Simulation summary

r2SCAN meta-GGA predicts that bcc Li has a V/N of 21.2 A^3/atom. Measurements on Li (Im-3m) find a volume of 21.61 Å³/atom (293 K, diffraction).
DFT (PBEsol) gives WTiO5 (Pm) a V/N of 12.9 A^3/atom.
PET-OMAD-S (machine-learned potential) predicts that Ga3AlN4 (P3m1) (-1.6% uniaxial strain along [0001]) has a V/N of 11.0 A^3/atom.
MACE-MPA-0 (machine-learned potential) gives Pd5InAs (P4/mmm) (-1% biaxial strain in the (001) plane) a V/N of 16.5 A^3/atom.